When C10H12N2O8S2 [P-1] (-2% biaxial strain in the (001) plane) is calculated with HSE06+D3, the lattice parameter a is 6.601 Å, the b is 6.898 Å, the unit-cell parameter c is 8.041 Å, the mass per unit volume is 1.703 g/cm^3, the average nearest-neighbor distance is 1.179 Å and the min. H–1NN distance is 1.036 Å.
Measurements on C10H14O4Pt (P-1) find a = 5.724, b = 7.075, c = 7.942 Å (single crystal, 200 K, single-crystal X-ray diffraction, on the paper's own axes). We ran r2SCAN+D3(BJ) on C10H14O4Pt [P-1] and found that its lattice parameter a is 5.737 Å, its b is 6.822 Å, its unit-cell parameter c is 7.904 Å, its mass per unit volume is 2.471 g/cm^3, its average nearest-neighbor distance is 1.172 Å and its min. Pt–1NN distance is 1.986 Å.
When La2Pd2Tl [P4/mbm] (at 1.5 GPa) is calculated with DFT-r2SCAN, the lattice parameter a is 7.954 Å, the unit-cell parameter c is 3.887 Å, the mass per unit volume is 9.385 g/cm^3, the average nearest-neighbor distance is 2.935 Å, the min. Pd–1NN distance is 2.820 Å and the maximum distance from Pd to its first-shell neighbors is 3.142 Å.
Experiment gives unstrained CoGe2 (face-centered orthorhombic) a density of 7.5 g/cm³. When CoGe2 [P42/mnm] (+3% biaxial strain in the (001) plane) is calculated with DFT-r2SCAN, the lattice parameter a is 5.808 Å, the unit-cell parameter c is 3.023 Å, the mass per unit volume is 6.651 g/cm^3, the average nearest-neighbor distance is 2.329 Å, the min. Ge–1NN distance is 2.329 Å and the maximum distance from Ge to its first-shell neighbors is 2.333 Å.
When TlIn4I5 [R-3m] is calculated with DFT-HSE06, the lattice parameter a is 4.983 Å, the unit-cell parameter c is 61.09 Å, the mass per unit volume is 4.923 g/cm^3 and the average nearest-neighbor distance is 3.522 Å.
When C5FeS5 [C2/c] (at 2 GPa) is calculated with r2SCAN+rVV10, the lattice parameter a is 12.39 Å, the b is 7.128 Å, the unit-cell parameter c is 10.50 Å, the mass per unit volume is 2.160 g/cm^3, the average nearest-neighbor distance is 1.561 Å and the min. Fe–1NN distance is 1.763 Å.
Experiment gives C7H4Cl2O (P21) a = 3.809, b = 14.889, c = 6.201 Å (single crystal, 120 K, single-crystal X-ray diffraction, on the paper's own axes). When C7H4Cl2O [P2_1] is calculated with HSE06+D3, the lattice parameter a is 3.887 Å, the b is 14.92 Å, the unit-cell parameter c is 6.194 Å, the mass per unit volume is 1.618 g/cm^3, the average nearest-neighbor distance is 1.250 Å and the ∠(a, c) of the conventional cell is 90.53 °.
When CuInS2 (roquesite, I-42d) is measured, the density is 4.78 g/cm³ (calculated from cell, X-ray cell). When CuInS2 [Fdd2] (I-4 order) is calculated with DFT-r2SCAN, the lattice parameter a is 7.807 Å, the b is 7.808 Å, the unit-cell parameter c is 11.13 Å, the mass per unit volume is 4.748 g/cm^3 and the average nearest-neighbor distance is 2.355 Å.
When AgAl4 [R-3m] is calculated with DFT-r2SCAN, the lattice parameter a is 2.864 Å, the unit-cell parameter c is 34.14 Å, the mass per unit volume is 4.432 g/cm^3, the average nearest-neighbor distance is 2.809 Å, the min. Ag–1NN distance is 2.819 Å and the maximum distance from Ag to its first-shell neighbors is 2.864 Å.
When Ti3Mo2Cu [P4/mmm] is calculated with DFT-r2SCAN, the lattice parameter a is 3.176 Å, the unit-cell parameter c is 9.114 Å, the mass per unit volume is 7.209 g/cm^3 and the average nearest-neighbor distance is 2.685 Å.
When Co3Pd4Ni [Pmm2] is calculated with DFT-PBEsol, the lattice parameter a is 2.652 Å, the b is 4.230 Å, the unit-cell parameter c is 9.055 Å, the mass per unit volume is 10.81 g/cm^3, the average nearest-neighbor distance is 2.563 Å and the min. Pd–1NN distance is 2.555 Å.
When Pd3Al [I4/mmm] is calculated with DFT-r2SCAN, the lattice parameter a is 4.011 Å, the unit-cell parameter c is 7.262 Å, the mass per unit volume is 9.842 g/cm^3 and the average nearest-neighbor distance is 2.705 Å.
Experimentally, La2O3 (P-3m1) has a = 3.938, c = 6.136 Å (hexagonal) and a density of 6.51 g/cm³ (hexagonal, X-ray). We ran DFT-HSE06 on hexagonal La2O3 [P-3m1] and found that its lattice parameter a is 3.917 Å, its unit-cell parameter c is 6.133 Å, its mass per unit volume is 6.640 g/cm^3, its average nearest-neighbor distance is 2.429 Å, its min. La–1NN distance is 2.355 Å and its maximum distance from La to its first-shell neighbors is 2.723 Å.
We ran DFT-PBEsol on Ag2CdSiSe4 [I-42m] and found that its lattice parameter a is 5.812 Å, its unit-cell parameter c is 11.85 Å, its mass per unit volume is 5.579 g/cm^3 and its average nearest-neighbor distance is 2.421 Å.
When Hf2TiSnTe6S2 [P2/m] is calculated with r2SCAN+rVV10, the lattice parameter a is 9.304 Å, the b is 3.839 Å, the unit-cell parameter c is 9.816 Å, the mass per unit volume is 6.410 g/cm^3, the average nearest-neighbor distance is 2.683 Å and the ∠(a, c) of the conventional cell is 90.04 °.
When WNi4Al3 [I4/mmm] (-1% uniaxial strain along [001]) is calculated with DFT-r2SCAN, the lattice parameter a is 4.200 Å, the unit-cell parameter c is 11.15 Å, the mass per unit volume is 8.437 g/cm^3, the average nearest-neighbor distance is 2.508 Å, the min. Al–1NN distance is 2.496 Å and the maximum distance from Al to its first-shell neighbors is 2.970 Å.
We ran DFT-PBEsol on NiAgSn2 [P2_1/m] (-3% uniaxial strain along [010]) and found that its lattice parameter a is 5.571 Å, its b is 3.939 Å, its unit-cell parameter c is 7.247 Å, its mass per unit volume is 9.001 g/cm^3, its average nearest-neighbor distance is 2.657 Å and its min. Sn–1NN distance is 2.641 Å.
We ran DFT-PBEsol on In5Ga3Te8 [Pm] (+0.5% biaxial strain in the (001) plane) and found that its lattice parameter a is 4.425 Å, its b is 4.337 Å, its unit-cell parameter c is 23.30 Å, its mass per unit volume is 6.699 g/cm^3, its average nearest-neighbor distance is 2.803 Å and its min. Te–1NN distance is 2.701 Å.
Measurements on MnCo2Ge (Fm-3m) find a = 5.748 Å (300 K, synchrotron anomalous X-ray powder diffraction). We ran DFT-r2SCAN on MnCo2Ge [Fm-3m] and found that its lattice parameter a is 5.686 Å, its mass per unit volume is 8.866 g/cm^3 and its average nearest-neighbor distance is 2.462 Å.
As measured, CV2 (Pbcn) has a = 4.567, b = 5.744, c = 5.026 Å (diffraction, on the paper's own axes). As measured, CV2 (Fe2N type, P63/mmc) has a density of 5750 kg/m³. We ran DFT-r2SCAN on α-CV2 and found that its lattice parameter a is 4.513 Å, its b is 5.746 Å, its unit-cell parameter c is 5.009 Å, its mass per unit volume is 5.825 g/cm^3, its average nearest-neighbor distance is 2.004 Å and its min. V–1NN distance is 2.004 Å.
When unstrained K2BaMnV2O8 (P-3m1) is measured, a = 5.734, c = 7.386 Å (293 K, diffraction). When K2BaMnV2O8 [P-3m1] (+2% biaxial strain in the (11-20) plane) is calculated with DFT-r2SCAN, the lattice parameter a is 5.762 Å, the unit-cell parameter c is 7.505 Å, the mass per unit volume is 3.916 g/cm^3, the average nearest-neighbor distance is 1.960 Å, the min. V–1NN distance is 1.686 Å and the maximum distance from V to its first-shell neighbors is 1.737 Å.
We ran HSE06+D3 on C3FBrTe3 [P2_1/c] (at 4 GPa) and found that its lattice parameter a is 3.946 Å, its b is 11.38 Å, its unit-cell parameter c is 14.70 Å, its mass per unit volume is 5.245 g/cm^3, its average nearest-neighbor distance is 1.750 Å and its average distance from the F site to its first coordination shell is 1.332 Å.
When FePtF6 [P-31c] (spins alternating (0001) planes) is calculated with DFT-PBEsol, the lattice parameter a is 4.945 Å, the unit-cell parameter c is 9.280 Å, the mass per unit volume is 6.167 g/cm^3 and the average nearest-neighbor distance is 1.970 Å.
We ran DFT-r2SCAN on Ti3Ga4 [Immm] (+2% uniaxial strain along [100]) and found that its lattice parameter a is 3.132 Å, its b is 4.041 Å, its unit-cell parameter c is 17.56 Å, its mass per unit volume is 6.312 g/cm^3, its average nearest-neighbor distance is 2.551 Å and its min. Ga–1NN distance is 2.399 Å.
In experiments on URhAl (P-62m), a = 6.97 Å (295 K). We ran DFT-PBEsol on URhAl [P-62m] and found that its lattice parameter a is 6.709 Å, its unit-cell parameter c is 4.135 Å, its mass per unit volume is 11.37 g/cm^3, its average nearest-neighbor distance is 2.694 Å, its min. Al–1NN distance is 2.600 Å and its maximum distance from Al to its first-shell neighbors is 3.232 Å.
We ran DFT-r2SCAN on ZrAgZn2 [Fm-3m] and found that its lattice parameter a is 6.430 Å, its mass per unit volume is 8.242 g/cm^3 and its average nearest-neighbor distance is 2.784 Å.
When Fe5CoNi2 [I4/mmm] is calculated with DFT-PBEsol, the lattice parameter a is 3.440 Å, the unit-cell parameter c is 14.76 Å, the mass per unit volume is 8.663 g/cm^3, the average nearest-neighbor distance is 2.433 Å, the min. Ni–1NN distance is 2.433 Å and the maximum distance from Ni to its first-shell neighbors is 2.482 Å.
When Hf4Se7Te [P3m1] (-1.5% biaxial strain in the (0001) plane) is calculated with r2SCAN+D3(BJ), the lattice parameter a is 3.718 Å, the unit-cell parameter c is 25.33 Å, the mass per unit volume is 7.636 g/cm^3, the average nearest-neighbor distance is 2.672 Å, the min. Se–1NN distance is 2.634 Å and the maximum distance from Se to its first-shell neighbors is 2.662 Å.
When Ni7Ge2Si2 [P3m1] (at 9 GPa) is calculated with DFT-r2SCAN, the lattice parameter a is 3.841 Å, the unit-cell parameter c is 9.653 Å, the mass per unit volume is 8.242 g/cm^3, the average nearest-neighbor distance is 2.278 Å, the min. Ge–1NN distance is 2.218 Å and the maximum distance from Ge to its first-shell neighbors is 2.572 Å.
When CsTlCu2Cl4 [I222] is calculated with DFT-r2SCAN, the lattice parameter a is 7.507 Å, the b is 8.015 Å, the unit-cell parameter c is 8.126 Å, the mass per unit volume is 4.118 g/cm^3 and the average nearest-neighbor distance is 2.411 Å.
When PdPt5 [C2/m] (at 7.5 GPa) is calculated with DFT-r2SCAN, the lattice parameter a is 12.02 Å, the b is 2.755 Å, the unit-cell parameter c is 5.523 Å, the mass per unit volume is 20.17 g/cm^3, the average nearest-neighbor distance is 2.746 Å and the min. Pt–1NN distance is 2.742 Å.
We ran DFT-r2SCAN on RhAuCu4 [Pmmm] (-3% biaxial strain in the (001) plane) and found that its lattice parameter a is 2.680 Å, its b is 3.289 Å, its unit-cell parameter c is 8.721 Å, its mass per unit volume is 11.97 g/cm^3, its average nearest-neighbor distance is 2.528 Å and its min. Au–1NN distance is 2.675 Å.